Compound; Symmetry; Case; measured; Theory; Remark; Result
Ru2NiGeSi2; P4/mmm, tetragonal; -; -; LAK; doubtful: it includes the strain energy of another functional's geometry; ΔH_f -0.29 eV/atom
Li2SrGeSe4; I-42m, tetragonal; external pressure of 0.5 GPa; -; AM05; -; m_h* (harmonic average over directions) 0.624 m_e
C12H12N2Te2; P-1, triclinic; -; volume = 11.63 Å³/atom (93 K, diffraction); rVV10; -; atomic volume 11.3 A^3/atom
Ti2WRu3Si3; Amm2, orthorhombic; -; -; OFR2; doubtful: it includes the strain energy of another functional's geometry; ΔH_f -0.62 eV/atom
AgCoCu2Al6; P3m1; -; -; PET-OMat-S (machine-learned potential); without LO-TO splitting; highest Γ-point phonon frequency 356 cm^-1
C20H18; C2, monoclinic; -; -; B1WC; -; calculated band gap 4.01 eV
SnTe; I41md; -; SnTe (Fm-3m): volume = 31.45 Å³/atom (diffraction); r2SCAN meta-GGA; -; atomic volume 33.1 A^3/atom
InGa2AlP4; I-4, tetragonal; -; -; r2SCAN meta-GGA; doubtful; average electron effective mass 0.34 m_e
YAu2Sn2; P4/nmm, tetragonal; keeping the YCu2Sn2 lattice; -; DFT (PBEsol); -; calculated band gap 0.00 eV
Y2C3N6; C2/m; -; -; DFT (PBEsol); -; calculated lowest direct band-gap energy E_dir 2.554 eV
Mg2Hf2Pt4SbAs3; C2, monoclinic; (001) plane strained biaxially by -1.6%; -; optPBE-vdW; -; "elastic strain energy 5.358 meV/atom; average in-plane stress (σ_xx + σ_yy)/2 (tensile > 0) -2.747 GPa"
Fe2Co4Pd; R3m, rhombohedral; -; -; DFT (PBEsol); doubtful: the average over energy may be far from the value at the Fermi level itself, and can even change the other way; average DOS within approximately ±0.2 eV of the Fermi level 1.135 states/eV per atom
CoAuAgIn; I-4m2, tetragonal; external pressure of 3 GPa; -; PET-OMat-S (machine-learned potential); -; atomic volume 16.5 A^3/atom
Ti2Mn2VFeAl2; P-4m2, tetragonal; -; -; PET-OMat-S (machine-learned potential); -; atomic volume 13.6 A^3/atom
AuInSTe; R3m, rhombohedral; -; -; DFT (PBEsol); -; compression modulus 55 GPa
pyrochlore calcium pyrotantalate; -; (001) plane strained biaxially by +2%, remaining dimensions unchanged; -; PET-OMAD-S (machine-learned potential); -; "elastic strain energy 11.05 meV/atom; average in-plane stress (σ_xx + σ_yy)/2 (tensile > 0) 6.635 GPa"
C6H7ClO3; P1, triclinic; -; -; HSE06+D3; -; calculated lowest direct band-gap energy E_dir 6.735 eV
manganese aluminum; Pm-3m, cubic; -; -; PBEsol+DMFT; -; "largest screened d-shell local moment in the paramagnetic phase 2.447 μ_B; largest instantaneous d-electron local moment 2.891 μ_B"
Sc4GeTe3; Pm-3m, cubic; (001) plane strained biaxially by +2%; -; PET-MAD-S 1.6 (machine-learned potential); -; atomic volume 25.3 A^3/atom
Cs3SbF6; R3, rhombohedral; -; -; r2SCAN meta-GGA; -; ΔH_f -2.82 eV/atom
Sc3Te2Se2; C2/m, monoclinic; -; -; r2SCAN meta-GGA; -; "average DOS within approximately ±0.2 eV of the Fermi level 0.340 states/eV per atom; Voigt–Reuss–Hill shear modulus 35.94 GPa; modulus of elasticity (Hill average) 88.18 GPa; Poisson's ratio (Voigt–Reuss–Hill average) 0.227; longitudinal wave velocity of the polycrystalline aggregate 4.462 km/s; polycrystalline transverse sound velocity 2.652 km/s"
cobaltic fluoride; Pm-3m, cubic; -; -; MACE-MPA-0 (machine-learned potential); -; "Voigt–Reuss–Hill shear modulus 28.52 GPa; modulus of elasticity (Hill average) 75.09 GPa; C11 147.0 GPa; C12 28.72 GPa; C44 16.66 GPa; Poisson's ratio (Voigt–Reuss–Hill average) 0.316"
AlAsSSe3; P1; on the lattice of AlPSSe3; -; HISS+SOC; -; calculated band gap 2.18 eV
Cs2LiRhF6; Fm-3m, cubic; -; -; PET-MAD-S 1.6 (machine-learned potential); -; atomic volume 15.8 A^3/atom